First-principles data

zinc blende mercury selenide [F-43m, no. 216]; RPBE; G_VRH: 11.84 GPa; Young's modulus (Voigt–Reuss–Hill average): 32.72 GPa; C44: 19.49 GPa [experiment: shear modulus = 14.8 GPa (isotropic average of measured elastic constants), C44 = 22 GPa (single crystal, 298 K)]
RbMgLaMoO6 [F-43m]; HSE06@PBE; calculated band gap: 3.84 eV
SeICl [R-3, no. 148]; DFT (PBEsol); ρ: 3.351 g/cm3; mean nearest-neighbor separation: 2.595 angstrom; cell length a: 17.81 angstrom; unit-cell parameter c: 7.833 angstrom; mean radius of the first coordination shell around the selenium site: 2.708 angstrom
NiPdGeSi [Pmn21, no. 31]; r2SCAN meta-GGA; ΔEf: -0.37 eV atom⁻¹
barium aluminum tantalate [Fm-3m, no. 225], initially in the Fm-3m phase; r2SCAN+D3(BJ); volume: 12.6 A^3/atom
Sr3CrMn2O9 [R3m]; PBE+U; volume: 12.5 A^3/atom
HfTiSi2O8 [I-4m2], +1.2% biaxial strain in the (001) plane; DFT (PBE); calculated direct band gap: 2.520 eV
Sc4RuZnGa2 [R-3m, no. 166], -0.75% strain applied along the [0001] axis; PET-OMAD-S (machine-learned potential); E(ε) − E(0): 0.571 meV/atom; uniaxial stress (tension positive): -1.387 GPa
CrGe2S3 [Immm, no. 71], -1.2% strain applied along the [001] axis; DFT (PBEsol); cell length a: 3.701 angstrom; b-axis length: 5.228 angstrom; unit-cell parameter c: 10.94 angstrom; ρ: 4.605 g/cm3; mean nearest-neighbor separation: 2.544 angstrom; shortest bond length from Ge to its first coordination sphere: 2.599 angstrom
SrCd2As2 [P-3m1, no. 164], (0001)-plane biaxial strain: +2.4%; PBE+D3; volume: 26.5 A^3/atom
vanadium monoselenide [Cmcm, no. 63], P = 4 GPa; mBJ; magnetic moment: 0.00 Bohr magnetons per atom
W2MoS9 [Cmmm, no. 65], P = 4.5 GPa; GFN1-xTB (tight binding); average DOS within approximately ±0.4 eV of the Fermi level: 0.294 states/eV per atom
TiCrN2 [P-3m1, no. 164]; rSCAN (remark: doubtful: it includes the strain energy of another functional's geometry); ΔEf: -1.35 eV atom⁻¹
ScInAl2N4 [P3m1], at 1.5 GPa; r2SCAN meta-GGA; volume: 12.5 A^3/atom
WC-type molybdenum mononitride [P-6m2, no. 187], +2% strain applied along the [1-100] axis; DFT-LDA; lowest optical-branch frequency at the BZ center (negative for an imaginary mode): 505.5 cm⁻¹
cubic lead hafnate [Pm-3m, no. 221]; DFT (PBE); G_VRH: 87.45 GPa; Young's modulus (Voigt–Reuss–Hill average): 223.3 GPa; C11: 321.5 GPa; C12: 89.05 GPa; C44: 72.20 GPa
Si7C [P-43m, no. 215], (001)-plane biaxial strain: -1.5%; DFT (PBEsol); volume: 16.9 A^3/atom
ordered Zr0.5Ti0.5N [P-3m1, no. 164]; LDA (VWN); average DOS within approximately ±0.2 eV of the Fermi level: 0.442 states/eV per atom
wurtzite boron nitride; DFT (PBEsol) (remark: without LO-TO splitting); maximum zone-center phonon frequency (no LO-TO splitting): 1117 cm⁻¹ [experiment: BN (hexagonal, AA' stacking, P63/mmc): highest zone-centre phonon = 1366 cm⁻¹ (Raman spectroscopy)]
Fe2CoNi [P4/mmm], +0.5% biaxial strain in the (100) plane; PET-OMat-S (machine-learned potential); volume: 11.4 A^3/atom
In4B2P3Sb3 [P3m1, no. 156]; PET-OMAD-S (machine-learned potential); lowest optical-branch frequency at the BZ center (negative for an imaginary mode): 23.51 cm⁻¹
RuCo3 [R-3m, no. 166], (0001)-plane biaxial strain: -1%; DFT (PBEsol); calculated band gap: 0.00 eV
HfO2 [P42/nmc], at 9 GPa; DFT-LDA; calculated direct band gap: 4.631 eV [experiment: HfO2 (monoclinic, P21/c) at ambient pressure: smallest direct gap = 5.61 eV (powder, 300 K, diffuse reflectance)]
ThCu2Pb2 [P4/nmm]; optB88-vdW; average DOS within approximately ±0.2 eV of the Fermi level: 0.339 states/eV per atom
normal spinel magnesium orthostannate; rigid-ion Morse (force field); volume: 11.6 A^3/atom
InAuO [Cmme]; BLYP (remark: doubtful); average DOS within approximately ±0.2 eV of the Fermi level: 0.055 states/eV per atom
lithium hydroxide [P4/nmm, no. 129], (001)-plane biaxial strain: +1%; GW (G0W0@PBE); calculated direct band gap: 7.447 eV
Fe [Fm-3m]; DFT-LDA; ρ: 9.600 g/cm3; mean nearest-neighbor separation: 2.391 angstrom; cell length a: 3.381 angstrom; average nearest-neighbor distance at the 12-coordinate Fe site: 2.391 angstrom [experiment: Fe (α, bcc, Im-3m): density = 7.87 g/cm³ (298 K)]
MoVP2 [Imm2]; rVV10; volume: 14.3 A^3/atom
silver thioarsenite [R3c, no. 161]; HSE06@PBE; calculated direct band gap: 2.320 eV [experiment: smallest direct gap = 2.17 eV (optical absorption)]
ZrBrCl [P4/nmm, no. 129], lattice fixed to that of TiBrCl; DFT (PBE); mean nearest-neighbor separation: 2.772 angstrom; average nearest-neighbor distance at the 8-coordinate Zr site: 2.805 angstrom
ordered Sn0.25Ge0.5625Si0.1875 [Cm, no. 8]; MACE-MPA-0 (machine-learned potential); lowest optical-branch frequency at the BZ center (negative for an imaginary mode): 43.74 cm⁻¹